First-principles data

HP2-silicon disulfide (space group P2_1/c), Na_Si defect (site 3 of 3), sublattice concentration 1/12 / r²SCAN / net spin magnetic moment per cell: 1 μ_B / maximum atom-resolved spin moment: 0.272 μ_B
Ac2SiBr2 (space group P-3m1), sheet, 3 layers / rVV10 / electron affinity (EA): 4.3 eV
Sn3Ge2 (space group Imm2) / PBEsol / N(E) within ~0.4 eV of E_F: 0.107 states/eV per atom
NaCl-type potassium bromide, Na_K defect, sublattice concentration 1/16 / PBEsol / ΔE_sub: 0.5 eV
triclinic La6CN2 (space group P-1), (110) face, 12.4 Å slab / r²SCAN (remark: doubtful: the cells may differ in a second way, such as a distortion that only some of them made, so their differences needn't come from the stated change) / N(E) within ~0.2 eV of E_F: 1.056 states/eV per atom
rhombohedral Zr2Ge3SiN8 (space group R3m) / optB86b-vdW / calculated maximum gap around the Fermi energy: 1.900 eV / calculated HOMO-LUMO energy gap ΔE_HL: 1.900 eV
rhombohedral Sc2PAs (space group R-3m), (11-20) face, 5.6 Å slab / PBEsol / N(E) within ~0.2 eV of E_F: 0.472 states/eV per atom
trigonal Mg3Zn5S8 (space group P3m1), N_S defect (site 5 of 8), sublattice concentration 1/24 / r²SCAN / lattice parameter a: 3.845 angstrom / c-axis length: 25.27 angstrom / ⟨d_NN⟩ (dopant site, 4-fold coordination): 2.034 angstrom / change in cell volume per atom: -2.275 %
orthorhombic Y3GaSi3 (space group Imm2), V_Si^0 defect (9-fold site), 35-atom supercell / HSE06 / N(E) within ~0.4 eV of E_F: 0.422 states/eV per atom
orthorhombic Cs2Se3 (space group Cmc2_1) / r²SCAN / orientationally averaged effective hole mass (harmonic average): 2.459 m₀
trigonal Ir2BiO6 (space group P-31m) / SevenNet-0 (machine-learned potential) (remark: not the ground state) / elastic stiffness coefficient c44: 46.56 GPa / Poisson's ratio (Hill): 0.348 / longitudinal sound velocity v_l (polycrystalline): 4.032 km/s / transverse acoustic velocity v_T in polycrystalline form: 1.947 km/s / Debye temperature Θ_D from the average sound velocity: 277.5 K
CaTlTeI, S_I defect in a sheet, sublattice concentration 1/9 / r²SCAN (remark: doubtful) / valence band maximum below the vacuum level: 6.2 eV
orthorhombic VAu6Cu (space group Pmmm), Ag_Cu defect, sublattice concentration 1/4 / r²SCAN (remark: doubtful: the cells may be in different spin or electronic states, so their differences needn't come from the stated change) / N(E) within ~0.4 eV of E_F: 0.577 states/eV per atom
CaHfO3 (space group R-3), (0001) surface, 10.1 Å film / OFR2 / calculated energy band gap: 3.5 eV
ZrS2 (space group R-3m), sheet, 1 layer / rVV10 / valence band maximum below the vacuum level: 6.6 eV; vs experimental value: ZrS2 (P-3m1): ionisation energy = 6.9 eV (single crystal, (001) face, photoemission threshold)
Y6Ga2Al (space group P-62m), neutral Al-on-Y antisite (11-fold site), 27-atom cell, from the pure elements / r²SCAN / E_f: 0.7 eV
monoclinic PbGeI4 (space group C2/m), Al_Pb defect, 16.7% Al doping / BEEF-vdW / net spin magnetic moment per cell: 0.999 μ_B / maximum atom-resolved spin moment: 0.231 μ_B
InAl4As3Sb2 (space group C2) / MVS / calculated E_g^dir: 2.313 eV
SrIr4Ga2Ge4, (001)-oriented film, thickness t ≈ 9 Å (ordered-cell indices) / optB88-vdW / E_vac − E_F: 5.0 eV
rhombohedral La2Co2Si (space group R-3m), La_i^0 defect, 35-atom supercell / HSE06 / N(E) within ~0.4 eV of E_F: 0.695 states/eV per atom
trigonal CsPdO6I (space group P312) / MACE-MPA-0 (machine-learned potential) / modulus of rigidity (Hill average): 13.39 GPa / Hill Young's modulus E_H: 35.50 GPa / elastic stiffness coefficient c11: 92.83 GPa / elastic stiffness coefficient c12: 43.02 GPa / elastic stiffness coefficient c13: 9.93 GPa / elastic stiffness coefficient c33: 38.47 GPa
PtPdSi (space group Pnma), neutral Pd-on-Pt antisite, 24-atom cell / HSE06 / N(E) within ~0.4 eV of E_F: 0.145 states/eV per atom
tetragonal AuCu4 (space group I4/mmm), (110) face, 7.7 Å slab / HSE06 / calculated energy band gap: 0.0 eV
tetragonal Sc2VNi9 (space group P4/mmm), Nb_V defect, sublattice concentration 1/4 / PBEsol / ΔE_sub: -0.2 eV
monoclinic Cr5Te6Se2 (space group C2/m), Te_Cr^0 defect (next to 2 Se and 4 Te), 26-atom supercell / r²SCAN / mean outward relaxation of the nearest neighbours around the defect: 0.177 angstrom / maximum host-atom displacement: 0.204 angstrom
LaPd4Zn (space group Cmmm), neutral Zn vacancy, 36-atom cell, from the pure elements / optPBE-vdW (remark: doubtful: it includes the strain energy of another functional's geometry) / E_f: 1.9 eV
ScSbSe2Te, neutral Te-on-Sb antisite (site 3 of 3) in a sheet, 30-atom cell / PBEsol (remark: doubtful) / E_vac − E_F: 4.2 eV
α-quartz SiO2 (space group P3221), Li substituting for Si, 8.33% Li / PBEsol / net spin magnetic moment per cell: 3 μ_B / maximum atom-resolved spin moment: 0.525 μ_B
HfTaB4 (space group P6/mmm), (11-20) surface, 6.2 Å film / r2SCAN+SOC / E_vac − E_F: 4.7 eV
monoclinic magnesium molybdate (space group C2/c) / rVV10 / modulus of rigidity (Hill average): 40.70 GPa / Hill Young's modulus E_H: 99.32 GPa / Poisson's ratio (Hill): 0.220
tetragonal BaMnRuP2 (space group I-4m2), (100) face, 7.8 Å slab / PBEsol / net spin moment: 0.5 μ_B/atom
monoclinic Rb2VF2Cl4 (space group C2/m), O_Cl defect (site 1 of 2), sublattice concentration 1/16 / HSEsol / calculated maximum gap around the Fermi energy: 2.726 eV / calculated HOMO-LUMO energy gap ΔE_HL: 2.726 eV / net spin magnetic moment per cell: 3 μ_B / maximum atom-resolved spin moment: 0.817 μ_B